DFT results

MACE-MPA-0 (machine-learned potential) run on Ga2YLaO6 (space group No. 123) finished: atomic volume = 11.7 A^3/atom
GGA-PBEsol run on SnCdS2 (space group No. 166) finished: atomic volume = 21.8 A^3/atom
GGA-PBE run on SnNiCu2 (space group No. 59) finished: atomic volume = 13.9 A^3/atom [experimental value: SnNiCu2 (Fm-3m): volume = 13.26 Å³/atom (diffraction)]
LDA run on CdPb3S4 (space group No. 166), +3% biaxial strain parallel to (0001) finished: atomic volume = 23.8 A^3/atom